{"formula": "GaHf2GeTe2", "sg": "P-4m2", "xc": "r²SCAN", "resistivity at 300 K of a square wire 8 nm wide in r2SCAN [μΩ cm]": 45.8}
{"formula": "RbCd4Sb3", "sg": "P4/mmm", "xc": "r2SCAN+rVV10", "formation energy [eV per atom]": -0.25}
{"formula": "BaTe3", "sg": "P-42_1m", "xc": "optB86b-vdW", "net magnetic moment [μB per atom]": 0.00}
{"formula": "AgCdI3", "sg": "Cc", "xc": "GGA-PBEsol", "net magnetic moment [μB per atom]": 0.00}
{"formula": "Na2Nb4O11", "sg": "R3c", "xc": "r²SCAN", "density [g/cm³]": 4.80, "energy above competing phases [meV/atom]": 7, "cohesive energy [eV/atom]": 6.29, "lab value": "Na2Nb4O11 (C2/c): density 4.82 g/cm³ (X-ray density)"}
{"formula": "LiCrTe2", "sg": "P-3m1", "xc": "r2SCAN+rVV10", "density-of-states mass of the electrons [mₑ]": 4.08, "electron mass in the lightest direction [mₑ]": 0.74, "electron mass in the heaviest direction [mₑ]": 4.44, "electrons' distance to the next band at their edge [eV]": 0.59, "density-of-states mass of the holes [mₑ]": 2.20, "hole mass in the lightest direction [mₑ]": 0.29}
{"formula": "alpha-GeTe", "sg": "R3m", "xc": "r2SCAN+rVV10", "volume [Å³ per atom]": 27.2, "lab value": "GeTe (Fm-3m): volume 27.27 Å³/atom (diffraction)"}
{"formula": "LuMgF5", "sg": "Pmma", "xc": "r²SCAN", "net magnetic moment [μB per atom]": 0.00}
{"formula": "LiOH", "sg": "P2_13", "xc": "r2SCAN+rVV10", "formation energy [eV per atom]": -1.60, "lab value": "LiOH (P4/nmm): formation enthalpy -487.4 kJ/mol (powder, 298.15 K, solution calorimetry in water)"}
{"formula": "NaTe2O6", "sg": "P1", "xc": "r²SCAN", "formation energy [eV per atom]": -1.20}
{"formula": "FeB-type ThSi", "xc": "linear response in PBEsol", "electron-phonon coupling λ": 0.41}
{"formula": "BaNdO(BO3)", "sg": "Amm2", "xc": "r²SCAN", "electronic permittivity": 3.50, "lowest optical vibration at Γ [cm⁻¹]": 42, "highest vibration at Γ, with the longitudinal shift [cm⁻¹]": 1367, "mean frequency of the polar vibrations [cm⁻¹]": 141}
{"formula": "scheelite-type CaMoO4", "xc": "r2SCAN, of the electrons alone, at long wavelengths", "refractive index": 1.935, "birefringence": 0.003, "lab value": "refractive index 1.97, size of the birefringence 0.011 (powellite, at 589 nm)"}
{"formula": "RbAc2CuSeS3", "sg": "Ama2", "case": "no spin", "xc": "r²SCAN", "formation energy [eV per atom]": -1.91}
{"formula": "NaBa2TlPo4", "sg": "I-42m", "xc": "r2SCAN, of the electrons alone", "birefringence": 0.014, "refractive index": 3.276}
{"formula": "In4Te4SeS", "sg": "P3m1", "xc": "r2SCAN+rVV10", "density [g/cm³]": 5.65, "energy above competing phases [meV/atom]": 34, "cohesive energy [eV/atom]": 3.12}
{"formula": "Pb5Bi2O4F8", "sg": "I4/mmm", "xc": "r²SCAN", "electronic permittivity by r2SCAN": 4.30}
{"formula": "MgPdSn", "sg": "P6_3mc", "xc": "r²SCAN", "share of sunlight that a flat surface absorbs [%]": 32, "plasmonic quality −ε1/ε2 at 633 nm": 0.51, "reflectance at 633 nm [%]": 58, "transmittance of daylight through a film 10 nm thick [%]": 32, "contrast of the reflectance between polarisations at 633 nm [points]": 11, "ratio of the second-greatest to the greatest of the three principal plasma energies": 0.88}
{"formula": "Nb2In7C", "sg": "R-3m", "case": "wavelength: 633, thickness: 10", "xc": "PBEsol, for the best-conducting or the mean polarisation", "energy of the lowest plasmon for the best-conducting or the mean polarisation [eV]": 12.61}
{"formula": "Sn2I3Br", "sg": "R-3m", "xc": "r2SCAN+rVV10", "formation energy [eV per atom]": -0.58}
{"formula": "MnH3AsO6", "sg": "P6_3", "xc": "r2SCAN+rVV10", "calculated band gap [eV]": 2.29}
{"formula": "BaZr(AsO4)2", "sg": "C2/m", "xc": "r2SCAN+rVV10", "formation energy [eV per atom]": -2.43}
{"formula": "LiNiH2", "sg": "P4/mmm", "xc": "r²SCAN", "net magnetic moment [μB per atom]": 0.00}
{"formula": "RaBaN2H2", "sg": "P2_1/m", "xc": "HSE06", "calculated band gap [eV]": 2.06}
{"formula": "chalcopyrite CuAlS2", "xc": "r²SCAN", "electronic permittivity by r2SCAN": 6.00}
{"formula": "LiIn2", "sg": "F-43m", "xc": "isotropic Eliashberg theory in PBEsol", "superconducting temperature by isotropic Eliashberg theory [K]": 1.0}
{"formula": "RbAuS2", "sg": "P4/mbm", "xc": "r2SCAN+rVV10", "density [g/cm³]": 5.56, "energy above competing phases [meV/atom]": -30, "cohesive energy [eV/atom]": 3.40}
{"formula": "Li4PdHg2Cd", "sg": "R3m", "xc": "r²SCAN", "formation energy [eV per atom]": -0.35}
{"formula": "Ra2CaBr6", "sg": "P-62m", "xc": "r2SCAN+rVV10", "formation energy [eV per atom]": -2.42}
{"formula": "2H-CdI2", "sg": "P-3m1", "xc": "G0W0 from r2SCAN (with r2SCAN's spin-orbit coupling added)", "calculated least direct gap by G0W0 with spin-orbit coupling [eV]": 3.76, "calculated excess of the least direct gap over the band gap by G0W0 with spin-orbit coupling [eV]": 0.13}
{"formula": "RbNaSiO3", "sg": "Pc", "xc": "GGA-PBEsol", "largest longitudinal piezoelectric stress coefficient [C/m²]": 0.46, "largest longitudinal piezoelectric strain coefficient [pC/N]": 16.7, "largest longitudinal piezoelectric voltage coefficient [mV m/N]": 214.1, "largest piezoelectric shear coefficient [pC/N]": 41.8, "hydrostatic piezoelectric coefficient [pC/N]": 0.3, "largest coupling of a longitudinal thickness vibration [%]": 3.2}
{"formula": "TlSbS2", "sg": "C2/c", "xc": "optB86b-vdW", "formation energy [eV per atom]": -0.36}